DFT results

Compound  Space group  Case  Functional  Remark  Result  measured
Cu2InAlO4  R-3m, rhombohedral  -  PBE  doubtful  hole mass (harmonic mean over directions) 1.486 m_e  -
ordered GeS0.5Se0.5  P21/m, monoclinic  two-dimensional crystal, 1L  HSE06@PBE  -  theoretical band gap 1.71 eV  bulk GeS0.5Se0.5 (alloy, Pnma): band gap 1.38 eV (polarised absorption and photoreflectance)
AlN (aluminum nitride)  F-43m, cubic  (110) surface plane, slab thickness = 9.3 Å  PET-OMAD-S (machine-learned potential)  -  surface energy 2.36 J/m²  -
Ti3Pd5 (110) surface  P4/mmm, tetragonal  slab thickness = 7.0 Å  r²SCAN  doubtful: it includes the strain energy of another functional's geometry  surface energy 1.65 J/m²  -
cotunnite strontium fluoride (001) surface  -  slab thickness = 3.7 Å  PBE0@PBE  -  theoretical band gap 9.75 eV  -
C15 MgCu2  -  -  PBE  -  lattice constant a 7.050 Å  a = 7.03 Å (C15 (Cu2Mg type))
BaTaSbO6 (11-20) surface  P312, trigonal  slab thickness = 8.1 Å  HSE06@PBE  -  electron affinity 4.36 eV  -
ZnS (zinc sulphide)  R3m, rhombohedral  chlorine dopant on a sulfur site (Cl(S)) (site 1 of 3), 1/12 substitution  PBEsol+D3  -  substitution energy 2.30 eV  -
Ni2GeSi  P21  -  PW91  doubtful: it includes the strain energy of another functional's geometry  energy of formation -0.23 eV per atom  -
V2MoO8  Cm, monoclinic  two-dimensional crystal, 2 layers thick  r²SCAN+rVV10  -  theoretical band gap 1.04 eV  -
Pb3ZrTi2O9  Pmm2, orthorhombic  neutral antisite zirconium on the lead sublattice (Zr(Pb)) (site 2 of 2), 30-atom supercell, elemental reference states  r²SCAN  doubtful: it includes the strain energy of another functional's geometry  defect formation energy -2.12 eV  -
ordered Sn0.5Ge0.5S2  -  aluminum dopant on a germanium site (Al(Ge)) in a sheet, 25% Al doping  HSE06  doubtful  net spin moment of the cell 1 μB  -
CuNi5O8  F-43m, cubic  -  SevenNet-0 (machine-learned potential)  -  highest zone-centre vibration of the computed cell 398.9 cm⁻¹; energy of mixing from Ni3O4 and Cu3O4 in the Fd-3m structure -21.40 meV/atom  -
Sb2POCl  P4/nmm  (100) surface, 7.8 Å film  PBEsol  -  ionization potential 4.78 eV  -
AuGa2  I4/mcm, tetragonal  -  LAK  doubtful: it includes the strain energy of another functional's geometry  energy of formation 0.03 eV per atom  -
ThPt2Si2 (100) surface  P4/nmm, tetragonal  slab thickness = 4.3 Å  r²SCAN+SOC  -  density of states within about 0.2 eV of the Fermi level 0.713 states/eV per atom  -
AuSbO4  C2/c, monoclinic  -  MACE-MPA-0+D3(BJ) (machine-learned potential)  -  energy of formation -0.86 eV per atom  -
cuprostibite (dicopper antimonide)  -  cobalt dopant on a copper site (Co(Cu)) (12-fold site), -1.5% (001) epitaxial strain, dopant fraction 1/16  vdW-DF-cx  doubtful  net spin moment of the cell 0.619 μB; largest spin moment on one atom 0.524 μB  -
HfZrN (100) surface  Cmmm, orthorhombic  slab thickness = 3.7 Å  r²SCAN  -  surface energy 2.26 J/m²  -
IrCoSi2  -  (001) film, about 9 Å thick, with Pd for the outermost Ir  PBE  -  mean distance to the nearest neighbour 2.369 Å; height between the outermost atoms 7.733 Å; distance from a replaced site to the nearest atom of the rest of the film 2.408 Å  -
TaTi2C3  Immm, orthorhombic  -  PBEsol  -  volume 10.3 Å³ per atom  -
ZrN  P63/mmc  (10-10) surface, 5.5 Å film  PBEsol  -  density of states within about 0.2 eV of the Fermi level 0.230 states/eV per atom  -
HfMoN2  P-6m2, hexagonal  zirconium dopant on a hafnium site (Zr(Hf)), 11.1% Zr doping  r²SCAN  -  density of states within about 0.4 eV of the Fermi level 0.259 states/eV per atom  -
TiSnS2Se2  P3m1  neutral S-on-Sn antisite, 24-atom cell  HSE06  -  theoretical widest gap near the Fermi level 0.886 eV; theoretical gap between filled and empty levels 0.886 eV  -